{"compound": "AlW7", "space_group": "P4/mmm", "method": "PET-OMat-S (machine-learned potential)", "lowest Γ-point phonon frequency excluding acoustic modes (imaginary reported as negative) [cm-1]": 107.5}
{"compound": "BiSb3S2Se2Te2", "space_group": "Cm", "method": "rev-vdW-DF2", "atomic volume [Å^3/atom]": 28.6}
{"compound": "YNi2Ga", "space_group": "P63/mmc", "method": "r2SCAN", "lattice parameter along the a axis [angstrom]": 4.111, "lattice parameter c [angstrom]": 8.911, "theoretical density [g/cc]": 7.029, "avg. NN distance r_NN [angstrom]": 2.509}
{"compound": "Cu2Sn2Te3", "space_group": "P21/c", "system": "at 1 GPa", "method": "PBEsol", "atomic volume [Å^3/atom]": 23.7}
{"compound": "Ba2SrCaS4", "space_group": "Cmmm", "method": "HSE06", "calculated band-gap energy [eV]": 3.22}
{"compound": "KAlSe2", "space_group": "I4/mcm", "system": "(001) in-plane biaxial strain of +2.4%", "method": "r2SCAN", "atomic volume [Å^3/atom]": 27.3}
{"compound": "Fe3Sn2", "space_group": "R-3m", "system": "[0001] axis strained uniaxially by +2%", "method": "r2SCAN", "net magnetization [μ_B/atom]": 1.40, "measured": "unstrained Fe3Sn2 (R-3m): net moment 1.18 μB/atom (roughly, at 5 K)"}
{"compound": "Co2Pt4AuCu", "space_group": "P4mm", "system": "(110) in-plane biaxial strain of -3%", "method": "EAM (force field)", "atomic volume [Å^3/atom]": 13.4}
{"compound": "Cu2CdSnTe4", "space_group": "I-42m", "system": "(110) in-plane biaxial strain of -1.2%", "method": "B3PW91", "calculated min. direct gap [eV]": 0.916}
{"compound": "NiPtO4", "space_group": "P-3m1", "system": "-2% uniaxial strain along [0001]", "method": "r2SCAN+rVV10", "directionally averaged hole effective mass (harmonic mean) [mₑ]": 2.409, "E_strained − E_unstrained [meV atom⁻¹]": 0.630, "σ (uniaxial, tension positive) [GPa]": -0.974}
{"compound": "NaSbO3", "space_group": "Cmcm", "method": "optB88-vdW", "calculated min. direct gap [eV]": 1.093, "measured": "NaSbO3 (ilmenite, R-3): band gap 3.6 eV"}
{"compound": "SiGe5O12", "space_group": "Cm", "system": "at 6 GPa", "method": "r2SCAN", "lattice parameter along the a axis [angstrom]": 11.62, "unit-cell parameter b [angstrom]": 9.209, "lattice parameter c [angstrom]": 4.610, "theoretical density [g/cc]": 4.274, "avg. NN distance r_NN [angstrom]": 1.686, "distance from oxygen to the closest atom in its first coordination shell [angstrom]": 1.592}
{"compound": "SiS2", "space_group": "P42/nmc", "system": "on the lattice of GeS2", "method": "HSE06+D3(BJ)", "calculated band-gap energy [eV]": 2.56}
{"compound": "Ti13Fe3", "space_group": "Amm2", "method": "MACE-MPA-0 (machine-learned potential)", "lowest Γ-point phonon frequency excluding acoustic modes (imaginary reported as negative) [cm-1]": 79.17}
{"compound": "SrCd2InGe", "space_group": "I4mm", "method": "PET-OMAD-S (machine-learned potential)", "atomic volume [Å^3/atom]": 24.7}
{"compound": "Cr2AgSe4", "space_group": "Fd-3m", "system": "spins parallel", "method": "PBEsol", "lattice parameter along the a axis [angstrom]": 10.51, "theoretical density [g/cc]": 6.043, "avg. NN distance r_NN [angstrom]": 2.498}